Compound & Symmetry & Case & measured & Theory & Remark & Result \\
\hline
LiPF6 & R-3 & - & - & DFT (PBEsol) & without LO-TO splitting & ω_max(Γ) 799 cm-1 \\
galena (PbS) & Fm-3m & - & volume 25.86 Å³/atom (120 K, diffraction) & DFT (PBEsol) & - & average volume per atom 25.6 Å3/atom \\
sinoite (Si2N2O) & - & +3% strain along the [010] axis, no transverse cell relaxation & - & PBE0@PBE & - & computed lowest direct band-gap energy E_dir 7.084 eV \\
V3S2 & R32 & - & - & DFT (PBEsol) & - & min. optical phonon freq. at Γ (imag. as negative) 175.8 cm-1 \\
B2 YAu & Pm-3m & - & volume 22.54 Å³/atom (diffraction) & optB88-vdW & - & average volume per atom 23.1 Å3/atom \\
Ti2CSn MAX phase & - & uniaxial strain ∥ [0001]: -1% & - & DFT (r2SCAN) & - & DOS within ~0.2 eV of EF 0.427 states/eV per atom; strain energy per atom 1.185 meV per atom; longitudinal stress in uniaxial tension (+) or compression (−) -2.561 GPa \\
NbTi3N4 & P4/mmm & - & - & PET-MAD-S 1.6 (machine-learned potential) & - & bulk modulus 264 GPa \\
delafossite CuGaO2 & - & +1.2% biaxial strain parallel to (0001) & unstrained CuGaO2 (R-3m): band gap 2.55 eV (powder, optical absorption) & DFT (PBEsol) & - & computed bandgap 0.88 eV \\
GeO2 & I41/amd & - & GeO2 (rutile, P42/mnm): band gap 4.68 eV & hybrid DFT (HSE06) & - & computed lowest direct band-gap energy E_dir 4.926 eV \\
Ru2TiAl & P4/mmm & - & - & RPBE & doubtful: it includes the strain energy of another functional's geometry & energy of mixing ΔE_mix (reference states: RuAl and RuTi, both in space group Pm-3m) -43.08 meV per atom \\
RhAl3 & Pm-3m & - & - & WC & doubtful & mean magnitude of the group velocity on the Fermi surface 5.976 10⁵ m/s \\
wurtzite CuCl & P6_3mc & - & CuCl (sphalerite, F-43m): band gap 3.4 eV (4.2 K, direct) & r²SCAN0 & - & computed lowest direct band-gap energy E_dir 3.447 eV \\
HfB2 & P6/mmm & using the AlB2 cell parameters & - & vdW-DF-cx & - & DOS within ~0.2 eV of EF 0.089 states/eV per atom; orientationally averaged unscreened plasma frequency 5.064 eV; ab-plane unscreened plasma frequency 5.171 eV; ωp ∥ c 4.843 eV; product of resistivity and electron mean free path, averaged over directions 20.38 10⁻¹⁶ Ω m²; bulk resistivity × MFP, basal plane 19.49 10⁻¹⁶ Ω m² \\
Al3GaN4 & P-4m2 & - & Al3GaN4 (alloy, P63mc): band gap 5.2 eV (film, doped, 295 K, photoluminescence) & B3LYP & - & computed lowest direct band-gap energy E_dir 5.243 eV \\
ordered In0.5Ga0.5P0.5As0.5 & R3m & - & - & PET-OMAD-S (machine-learned potential) & - & average volume per atom 24.1 Å3/atom \\
ordered Ga0.5Al0.5N & R3m & -1.6% biaxial strain parallel to (0001) & - & rev-vdW-DF2 & - & average electron effective mass 0.24 m₀ \\